Calculations on NbRu4Al3 [Cmmm, no. 65] with DFT (PBEsol) yield a density of states within about 0.4 eV of the Fermi energy of 0.501 states/eV per atom and a ΔE relative to the P4/mmm configuration of 8.646 meV/atom.
With G0W0+BSE, we obtain for Xe [Im-3m, no. 229] a binding energy E_b of the lowest-energy direct exciton of 1.578 eV, a spectral position of the lowest-energy bright exciton of 7.858 eV and a n_BSE(589 nm) of 1.486. In the lab, Xe (fcc, Fm-3m) shows an exciton binding energy of 1.02 eV (Wannier series Rydberg from n>1 states; n=1 exciton deviates, exciton series spectra). In the lab, Xe (solid, Fm-3m) shows a refractive index of 1.485 (at 589 nm, 80 K).
With PET-MAD-S 1.6 (machine-learned potential), we obtain for Au3Cu7 [C2/m, no. 12] a G_Hill of 46.80 GPa, a modulus of elasticity (Hill average) of 125.8 GPa, a ν (Hill average) of 0.344, a longitudinal wave velocity of the polycrystalline aggregate of 3.920 km s⁻¹, a polycrystalline transverse sound velocity of 1.913 km s⁻¹ and a Debye temperature from elastic constants of 269.1 K.
With BEEF-vdW, we obtain for CaCePd2As2 [Pmma, no. 51] a largest local spin magnetic moment μ_spin of 0.617 Bohr magnetons.
With PET-OMat-S (machine-learned potential), we obtain for Li2LaNi [Cmcm, no. 63] (remark: doubtful: it relaxed to a cell whose proportions differ from the given one's by over 8%) a volume per atom of 20 A^3/atom.
Calculations on Pb2ZnO2Cl2 [C2/m, no. 12] (+1.5% biaxial strain parallel to (001)) with rev-vdW-DF2 yield a volume per atom of 20 A^3/atom.
With PET-MAD-S 1.6 (machine-learned potential), we obtain for Ba2IrCuGa4 [Amm2, no. 38] (remark: without LO-TO splitting) a highest optical phonon frequency at Γ of 208 cm^-1.
With DFT (PBEsol), we obtain for Sc2PdRh [P4/mmm] a density of states within about 0.4 eV of the Fermi energy of 0.508 states/eV per atom.
With HSE06 hybrid DFT, we obtain for CuCoSnS4 [Imma] a calculated band gap of 1.4 eV.
With HSE06+D3(BJ), we obtain for SnZnTe2 [P3m1, no. 156] a calculated direct band gap of 0.553 eV.
Calculations on ScMn2Ga4 [I4/mmm, no. 139] with MACE-MPA-0 (machine-learned potential) yield a frequency of the lowest Γ-point optical mode (negative values denote imaginary frequencies) of 88.06 cm^-1.
With WC, we obtain for TiAg [Pm-3m, no. 221] (keeping the TiRu lattice) (remark: doubtful) a net magnetization of 0.3 μ_B/atom.
With r2SCAN meta-GGA, we obtain for Si2GeSn [Pmm2] (+4.5% biaxial strain in the (001) plane) a frequency of the lowest Γ-point optical mode (negative values denote imaginary frequencies) of 88.57 cm^-1.
With PET-MAD-S 1.6 (machine-learned potential), we obtain for Mg2CdZn2Se5 [I-4m2, no. 119] a volume per atom of 25 A^3/atom.
Calculations on CrIr7 [Fm-3m, no. 225] (+3% equibiaxial strain in (111), other strain components zero) with r2SCAN meta-GGA yield a density of states within about 0.2 eV of the Fermi energy of 0.854 states/eV per atom, a spin polarisation near the Fermi level of 18.57 %, a largest local spin magnetic moment μ_spin of 2.909 Bohr magnetons, an orbital magnetic moment μ_L of the most magnetic species of 0.060 Bohr magnetons, an E_strain of 61.40 meV/atom and a mean in-plane stress σ_∥ (positive = tensile) of 21.25 GPa.
With r2SCAN+rVV10, we obtain for GeC [P63/mmc, no. 194] (under uniaxial strain of -2.4% in the [0001] direction) a calculated direct band gap of 0.608 eV.
With PET-OMat-S (machine-learned potential), we obtain for MgHg3S2Se2 [Fmm2, no. 42] a G_Hill of 15.89 GPa, a modulus of elasticity (Hill average) of 42.77 GPa, a ν (Hill average) of 0.346, a longitudinal wave velocity of the polycrystalline aggregate of 3.262 km s⁻¹, a polycrystalline transverse sound velocity of 1.584 km s⁻¹ and a Debye temperature from elastic constants of 174.9 K.
Calculations on InAl2As3 [Cm, no. 8] (Cm-ordered) with MACE-MPA-0+D3(BJ) (machine-learned potential) yield a volume per atom of 24 A^3/atom.
With r2SCAN meta-GGA, we obtain for Hf4ZrNi5 [P4/mmm, no. 123] a calculated density of 11.54 g/cm³, an average nearest-neighbor distance of 2.707 angstrom, a lattice parameter along the a axis of 3.143 angstrom, a c lattice constant of 16.00 angstrom and an average distance from the Ni site to the atoms in its nearest-neighbour shell of 2.845 angstrom.
Calculations on B2 PdAl [Pm-3m] (-0.8% biaxial strain in the (001) plane) with HSE06 hybrid DFT yield a calculated band gap of 0.0 eV.
With r2SCAN+D3(BJ), we obtain for MgAg2F12 [P-4m2, no. 115] a calculated density of 3.594 g/cm³, an average nearest-neighbor distance of 1.929 angstrom, a lattice parameter along the a axis of 5.850 angstrom, a c lattice constant of 6.319 angstrom and an average Ag-site bond length (6 nearest neighbors) of 1.909 angstrom.
With HSE06+D3(BJ), we obtain for ScCl3 [P21/c, no. 14] (under an applied pressure of 8 GPa) a m_e* of 1.87 m0.
With PBEsol+DMFT, we obtain for NbCrMo2C2N2 [P-3m1] a largest paramagnetic-state d-shell local moment at long times of 0.147 Bohr magnetons, a largest instantaneous d-shell moment m_inst of 1.912 Bohr magnetons and a m*/m_band of 1.159.
Calculations on TiTaIrRu5 [Pmm2, no. 25] with r2SCAN meta-GGA yield a compression modulus of 290 GPa.
Calculations on ZrNi2Si2 [I4/mmm, no. 139] (-1% biaxial strain parallel to (001)) with r2SCAN meta-GGA yield a density of states within about 0.2 eV of the Fermi energy of 0.580 states/eV per atom, an E_strain of 2.182 meV/atom and a mean in-plane stress σ_∥ (positive = tensile) of -2.502 GPa.
With r2SCAN+rVV10, we obtain for La4IrO7 [C2/m] (at 8 GPa) a calculated band gap of 0.0 eV.
With HSE06 hybrid DFT, we obtain for β-Co (ε = -3% along [001], all other strain components zero) a density of states within about 0.2 eV of the Fermi energy of 0.416 states/eV per atom, a spin polarisation near the Fermi level of -53.42 % and a largest local spin magnetic moment μ_spin of 1.966 Bohr magnetons. Measurements on Co (cubic close-packed (fcc), nanocrystalline, Fm-3m) find an ordered moment of 1.8 μB (film, 21.6 nm, for Co, 300 K, SQUID magnetometry).
With DFT (PBEsol), we obtain for Ce2Co2TiGeH2 [P4mm, no. 99] a calculated density of 7.502 g/cm³, an average nearest-neighbor distance of 2.330 angstrom, a lattice parameter along the a axis of 4.013 angstrom, a c lattice constant of 7.155 angstrom and an average Ti-site bond length (4 nearest neighbors) of 2.344 angstrom.
With DFT (PBEsol), we obtain for SrRu2O6 [P-31m, no. 162] (+1.5% biaxial strain parallel to (11-20)) an E_strain of 2.052 meV/atom and a mean in-plane stress σ_∥ (positive = tensile) of 1.801 GPa.
With PET-OMAD-S (machine-learned potential), we obtain for Pt7Pb [Fm-3m, no. 225] a G_Hill of 43.81 GPa, a modulus of elasticity (Hill average) of 123.0 GPa, an elastic stiffness coefficient c11 of 248.2 GPa, an elastic stiffness coefficient c12 of 195.6 GPa, an elastic stiffness coefficient c44 of 61.70 GPa and a ν (Hill average) of 0.404.
With r2SCAN+rVV10, we obtain for La2AgHg [Fm-3m, no. 225] a mean Fermi velocity ⟨v_F⟩ of 4.102 10⁵ m/s.
Calculations on Y4CoNi3Ga8 [Cm, no. 8] with SG4 yield a density of states within about 0.4 eV of the Fermi energy of 0.527 states/eV per atom.